Calculated properties

When TaSn₃Se₈ [P2/m] is calculated with r²SCAN, the density of states within about 0.4 eV of the Fermi level is 0.193 states/eV per atom.

When SrGaSn₃ [I4mm] is calculated with PET-OMAD-S (machine-learned potential) (remark: doubtful: this method may have relaxed the cell to another structure than the given one; without LO-TO splitting), the highest zone-center phonon is 182 cm-1.

When Ga2PSb [Pmn21] is calculated with r²SCAN, the calculated band gap is 0.2 eV.

When Ru₂PtNi [P4mm] is calculated with SCAN, the volume is 13 Å³/atom.

We ran r²SCAN on InBi₂O₄Br [P4/mmm] and found that its lowest optical phonon at the zone centre (negative if imaginary) is 34.38 cm⁻¹.

When ZrNi₂Sb [P6₃/mmc] is calculated with GGA-PBEsol, the volume is 15 Å³/atom.

When Cs₂Sn₂Br₃Cl₂I [Amm2] is calculated with HSE06, the formation energy is -1.4 eV/atom.

We ran SevenNet-0 (machine-learned potential) on Ti2Pt2GeSi [R3m] (-2.25% uniaxial strain along [0001]) and found that its energy relative to the unstrained cell is 1.813 meV/atom and its uniaxial stress, positive in tension is -1.432 GPa.

As measured, unstrained Sb2O3 (Fd-3m) has a volume of 17.10 Å³/atom (diffraction). When antimony trioxide [P2₁/c] ((010) in-plane biaxial strain of -2.4%) is calculated with LDA, the volume is 15 Å³/atom.

We ran r2SCAN+D3(BJ)-ATM on ZrSe2I2 [C2/m] and found that its volume is 33 Å³/atom.

When unstrained TaV2 (C-15, Fd-3m) is measured, the band gap is 0 eV (a metal, no gap). When C15 TaV₂ [Fd-3m] (-1% strain applied along the [110] axis) is calculated with LDA, the calculated band gap is 0.0 eV.

We ran rVV10 on In₂Ga₂S₃Se [P3m1] and found that its hole mass (harmonic mean over directions) is 0.311 m_e, its shear modulus (Hill average) is 16.09 GPa, its Young's modulus (Hill average) is 41.26 GPa, its elastic constant C11 is 79.00 GPa and its elastic constant C12 is 24.94 GPa.

When Nb₂W₂RuC₅ [P3m1] is calculated with OFR2, the formation energy is -0.1 eV/atom.

We ran SG4 on Sr₂ZnCd₃Pb₂Si₂ [C2] and found that its formation energy is -0.2 eV/atom.

When GaAlN₂ [R-3m] is calculated with r²SCAN, the lowest optical phonon at the zone centre (negative if imaginary) is 131.1 cm⁻¹, the mean lattice thermal conductivity at 300 K is 13.72 W/(m K), the lattice thermal conductivity across the c axis at 300 K is 15.59 W/(m K), the lattice thermal conductivity along the c axis at 300 K is 9.988 W/(m K) and the mean lattice thermal conductivity at 300 K with a single isotope of each element is 13.81 W/(m K).

We ran GGA-PBEsol on MgScPt [Cmcm] (-4.5% biaxial strain in the (001) plane, other dimensions held) and found that its density of states within about 0.2 eV of the Fermi level is 0.605 states/eV per atom, its energy relative to the unstrained cell is 66.28 meV/atom and its mean in-plane stress, positive in tension is -14.32 GPa.

In experiments on KN3 (I4/mcm), the formation enthalpy is -0.33 kcal/mol, or -0.00358 eV/atom. When tetragonal potassium azide is calculated with PET-MAD-S 1.6 (machine-learned potential), the formation energy is -0.2 eV/atom.

When CaIn2Sn2 [P-3m1] (on the lattice of CaIn2Ge2) is calculated with GGA-PBEsol, the density of states within about 0.2 eV of the Fermi level is 0.176 states/eV per atom, the Drude plasma energy (mean over directions) is 3.342 eV, the Drude plasma energy (in the basal plane) is 3.680 eV, the Drude plasma energy (along c) is 2.537 eV, the resistivity times mean free path, ρλ (mean over directions) is 36.47 10⁻¹⁶ Ω m² and the resistivity times mean free path, ρλ (in the basal plane) is 30.60 10⁻¹⁶ Ω m².

We ran HSE03 on TiMo5 [Cmmm] and found that its lowest optical phonon at the zone centre (negative if imaginary) is 197.4 cm⁻¹.

Experimentally, ZrZn (Pm-3m) has a volume of 18.56 Å³/atom (diffraction). We ran HSE12s on ZrZn [Pnma] and found that its volume is 19 Å³/atom.

When Ag₂CdSnTe₄ [I-42m] is calculated with GGA-PBEsol, the shear modulus (Hill average) is 13.39 GPa, the Young's modulus (Hill average) is 36.53 GPa, the elastic constant C11 is 55.41 GPa, the elastic constant C12 is 39.28 GPa, the elastic constant C13 is 39.31 GPa and the elastic constant C33 is 54.99 GPa.

We ran HSE06 on NiAuIn₂ [P4/mmm] (at a pressure of 10 GPa) (remark: doubtful: it relaxed to a cell whose proportions differ from the given one's by over 8%) and found that its density of states within about 0.2 eV of the Fermi level is 0.184 states/eV per atom and its mean Fermi velocity is 13.03 10⁵ m/s.

When Au₂In₂BiSb [R3m] is calculated with r2SCAN-L, the volume is 26 Å³/atom.

When Al5P2As3 [I-4m2] (-2% biaxial strain in the (110) plane) is calculated with r²SCAN (remark: without LO-TO splitting), the highest zone-center phonon is 457 cm-1.

When TaNb₂N [Cmmm] (using the TaCr₂N cell parameters) is calculated with r²SCAN, the lowest optical phonon at the zone centre (negative if imaginary) is 166.2 cm⁻¹.

We ran HLE17 on YScInN₃ [I4mm] ((001)-plane biaxial strain: +1.6%, cell clamped out of plane) and found that its calculated smallest direct gap is 1.155 eV.

When MgCd₂S₃ [Cmc2₁] is calculated with r2SCAN+D3(BJ), the calculated band gap is 2.5 eV.

When Mg₂CdSe₂Te [Cmc2₁] (-2% strain applied along the [100] axis) is calculated with r²SCAN, the lattice constant a is 12.87 Å, the lattice constant b is 7.598 Å, the lattice constant c is 7.123 Å, the density is 4.257 g/cm³, the mean distance to the nearest neighbour is 2.622 Å and the shortest distance from Mg to its first shell of neighbours is 2.572 Å.

We ran HSE06 on Zr₂TaIn [P4/mmm] and found that its density of states within about 0.2 eV of the Fermi level is 0.704 states/eV per atom, its mean Fermi velocity is 4.311 10⁵ m/s, its shear modulus (Hill average) is 43.47 GPa, its Young's modulus (Hill average) is 115.9 GPa, its elastic constant C11 is 146.8 GPa and its elastic constant C12 is 123.7 GPa.

When SrCa₃S₄ [P4/mmm] is calculated with GGA-PBEsol, the static dielectric constant is 12.

We ran r²SCAN on NiAl₅ [P-3m1] and found that its density of states within about 0.2 eV of the Fermi level is 0.364 states/eV per atom.

When InGaS₂ [C2/c] is calculated with HSE06, the calculated band gap is 0.9 eV.